Computed values

Crystal  Symmetry  System  Functional  Remark  Result  observed
ZnCN2  R-3m  -  r²SCAN  -  calculated band gap 2.51 eV  ZnCN2 (I-42d): band gap = 4.32 eV (indirect gap)
La5Ag  P4/mmm  +1% biaxial strain in the (110) plane  MS-B86bl  -  V/N 33.6 Å3/atom  -
NbO-type NW  -  -  GGA-PBEsol  -  isotropic Poisson ratio (VRH) 0.238; longitudinal sound velocity vl (polycrystalline) 6.943 km/s; vt (polycrystal) 4.072 km/s; elastic Debye temperature θD 596.8 K  -
Ni5PtB6  Cm  -  r2SCAN+rVV10  -  heat of formation -0.11 eV per atom  -
monoclinic F4InLu  C2/c, no. 15  -  PET-MAD-S 1.6 (machine-learned potential)  -  V/N 17.9 Å3/atom  -
rhombohedral BaCsIO6Sr  R3, no. 146  -  r²SCAN  -  heat of formation -1.83 eV per atom  -
In4Al2PBi5  P3m1  -  GGA-PBEsol  -  arithmetic mean of the Voigt and Reuss shear moduli 16.82 GPa; Young's modulus (Voigt–Reuss–Hill average) 44.33 GPa; C11 62.79 GPa; C12 30.91 GPa; C13 24.21 GPa; C33 81.10 GPa  -
4H-ZnS  P63mc  at 5 GPa  GGA-PBEsol  -  calculated lowest direct bandgap 2.371 eV  ZnS (4H, P63mc) at ambient pressure: band gap = 3.85 eV
cubic ordered BaZr0.5Ti0.5Se3  Fm-3m, no. 225  -  r²SCAN  -  V/N 27.4 Å3/atom  -
rock-salt SrO  Fm-3m  -  r2SCAN+D4  -  total (electronic + ionic) dielectric constant 16.7  static permittivity = 13.3 (273 K, at 2 MHz)
monoclinic Li2O4Rb2Sn  C2/m, no. 12  -  MACE-MPA-0 (machine-learned potential)  -  frequency of the lowest Γ-point optical mode (negative values denote imaginary frequencies) 52.02 1/cm  -
tetragonal RuTa3  P4/mmm, no. 123  -  GGA-PBEsol  -  V/N 16.5 Å3/atom  -
tetragonal CaN2Sn  P4/nmm, no. 129  -  r²SCAN  without LO-TO splitting  highest phonon wavenumber at q = 0 (without LO–TO splitting) 725 1/cm  -
HfOTe  P4/nmm  -  r²SCAN  -  V/N 20.2 Å3/atom  -
monoclinic Cu2O4SnZn  C2/m, no. 12  -  GGA-PBEsol  -  bulk elastic modulus 133 GPa  -
orthorhombic RhV  Pmma, no. 51  on the lattice of CrRh  HSE  without LO-TO splitting  highest phonon wavenumber at q = 0 (without LO–TO splitting) 292 1/cm  -